Calculations on WMoB (space group Fmmm) with r2SCAN meta-GGA yield a theoretical band gap of 0.00 eV. Calculations on Sr2Ca2Bi2O (space group I4/mmm) with G0W0 with spin-orbit coupling yield a theoretical band gap of 1.31 eV. With r2SCAN0, we obtain for Ba4PtO6 (space group R-3c) a theoretical band gap of 4.37 eV. With HSE06 hybrid DFT, we obtain for Cu2GeTeS2 (space group Imm2) a theoretical band gap of 1.08 eV. Calculations on Mg2ZnTe3 (space group Cc) with HSEsol yield a theoretical band gap of 2.86 eV. Calculations on Mg3ZnTe4 (space group P-43m) with DD-r2SCANH with spin-orbit coupling yield a theoretical band gap of 3.12 eV. With HSE06 hybrid DFT, we obtain for CaFeO4 (space group I41/a) a theoretical band gap of 2.93 eV. Calculations on RbSr(CO3)F (space group P-6m2) with HSE06 hybrid DFT yield a theoretical band gap of 6.00 eV. With HSE06 hybrid DFT, we obtain for Ag2GeSeS2 (space group Cmc21) a theoretical band gap of 1.46 eV. Calculations on Ca4BiBr5 (space group C2/m) with HSE06 hybrid DFT yield a theoretical band gap of 1.95 eV. Calculations on LaZnPO (space group P4/nmm) with r2SCAN meta-GGA yield a theoretical band gap of 0.92 eV. Experiment gives LaZnPO (P4/nmm) a band gap of 1.5 eV (approximate). With r2SCAN+rVV10, we obtain for Y2Ni2Sn (space group Immm) a theoretical band gap of 0.00 eV. Calculations on spinel silver molybdate with HSE06 hybrid DFT yield a theoretical band gap of 3.59 eV. In experiments on it, the optical gap is 3.38 eV (the highest of five samples, the lowest being 3.30 eV, at an unstated temperature, by diffuse reflectance, on a powder). With DD-r2SCANH with spin-orbit coupling, we obtain for Mg2In2Te5 (space group P-3m1) a theoretical band gap of 1.18 eV. With an optimally tuned hybrid with spin-orbit coupling, we obtain for digallium pentatelluride (space group I4/m) a theoretical band gap of 1.40 eV. Experiment gives Ga2Te5 (I4/m) a smallest direct gap of 1.36 eV (film, optical absorption corrected for scattering). With DD-r2SCANH with spin-orbit coupling, we obtain for ZrO2 (space group P42/nmc) a theoretical band gap of 6.39 eV. Measurements on ZrO2 (P42/nmc) find a band gap of 5.8 eV (tetragonal). Calculations on LaSc3Te6 (space group P21/m) with HSE06 hybrid DFT yield a theoretical band gap of 0.53 eV. With r2SCAN+rVV10, we obtain for AgSn4Se8 (space group R-3m) a theoretical band gap of 0.00 eV. Calculations on Rh6In2Si (space group Fm-3m) with r2SCAN meta-GGA yield a theoretical band gap of 0.00 eV. With DD-r2SCANH with spin-orbit coupling, we obtain for Sr(N3)2 (space group Fddd) a theoretical band gap of 6.69 eV. Calculations on potassium iodate (space group R3c) with HSE06 hybrid DFT yield a theoretical band gap of 4.12 eV. When KIO3 (P1) is measured, the optical gap is 4.02 eV (single crystal, 298 K, optical absorption edge). Calculations on Sc3RhO (space group Cmcm) with HSE06 hybrid DFT yield a theoretical band gap of 0.00 eV. Calculations on lithium iron silicate (space group Pmn21) with r2SCANh yield a theoretical band gap of 2.91 eV. With HSE06 hybrid DFT, we obtain for cadmium diphosphide (space group P63/mmc) a theoretical band gap of 0.00 eV. Measurements on CdP2 (P43212) find a band gap of 2.02 eV (single crystal, 293 K).